First-principles data

Q: What does PBEsol give for magnesium sulfide (MgS) (space group I-43m)?
A: The volume is 28.4 Å³/atom.
Measurements on MgS (Fm-3m) find a volume of 17.61 Å³/atom (diffraction).

Q: What does r2SCAN give for MoNi6Zn intermetallic (space group P4/mmm)?
A: The volume is 11.3 Å³/atom.

Q: What does rev-vdW-DF2 give for CrSb3Se6S2 (space group C2/m)?
A: The volume is 24.7 Å³/atom.

Q: What does LDA give for magnesium orthovanadate (Mg3V2O8) (space group R-3m)?
A: The volume is 10.7 Å³/atom.

Task: estimate the PBEsol result for Y2Mn2ReNiSi4 (space group I-4) (remark: doubtful).
Answer: volume 15.5 Å³/atom

Q: What does LDA give for Mg2ZnO3 (space group Cmc21)?
A: The volume is 11.6 Å³/atom.

Q: What does r2SCAN give for Zr3RuFe2 intermetallic (space group P4/mmm) (remark: doubtful)?
A: The volume is 16.8 Å³/atom.

Q: What does MS-B86bl give for InGaSb2 (indium gallium antimonide) (space group P3m1)?
A: The volume is 32.5 Å³/atom.

Q: What does PBEsol give for CaNiSiGe2 (space group I4mm)?
A: The volume is 17.1 Å³/atom.

Task: estimate the rev-vdW-DF2 result for Sn7GeTe8 (space group Cm).
Answer: volume 31.6 Å³/atom

Q: What does PBEsol give for Fr4Na3AgS4 (francium sodium silver sulfide) (space group C2/m)?
A: The volume is 34.6 Å³/atom.

Q: What does PBEsol give for Fe3CoNi12 (space group Amm2)?
A: The volume is 10.6 Å³/atom.

Task: estimate the PET-MAD-S 1.6 (machine-learned potential) result for CsZnBr3 (cesium zinc bromide) (space group C2/m).
Answer: volume 36.3 Å³/atom

Q: What does PBEsol give for InAuAs2 (space group C2/m)?
A: The volume is 21.6 Å³/atom.

Task: estimate the r2SCAN+D3(BJ) result for HfSSe (space group P21/m).
Answer: volume 23.8 Å³/atom

Q: What does MACE-MPA-0 (machine-learned potential) give for Ca2HfO4 (space group Pbam)?
A: The volume is 13.4 Å³/atom.

Task: estimate the PBEsol result for HfZr5Cu10 intermetallic (space group I4/mmm).
Answer: volume 15.3 Å³/atom

Task: estimate the r2SCAN result for ZrCoGe (zirconium cobalt germanide) (space group P4/nmm).
Answer: volume 15.6 Å³/atom

Task: estimate the HISS result for HfZr3GaSi (space group C2).
Answer: volume 19.7 Å³/atom

Task: estimate the r2SCAN result for Cs3BAs2 (space group C2/c).
Answer: volume 39.9 Å³/atom

Task: estimate the r2SCAN result for Ba2Ag6In intermetallic (space group P-3m1).
Answer: volume 25.0 Å³/atom

Q: What does HSE06 give for CuCd2GaTe2S2 (space group C2)?
A: The volume is 26.4 Å³/atom.

Task: estimate the MACE-MPA-0 (machine-learned potential) result for Y2ScTe2 (yttrium scandium telluride) (space group P4/mbm).
Answer: volume 26.5 Å³/atom

Q: What does r2SCAN give for hexagonal Pd2Ge?
A: The volume is 15.0 Å³/atom.